Computed values

Ga3PAsSb in C222 | WC | calculated minimum direct band gap 0.209 eV
zinc-blende boron phosphide, +2% [110] uniaxial strain, lateral dimensions fixed | DFT-PBEsol | calculated minimum direct band gap 3.150 eV; vs measured: BP (F-43m): smallest direct gap 4.25 eV (film, photo- and electroreflectance)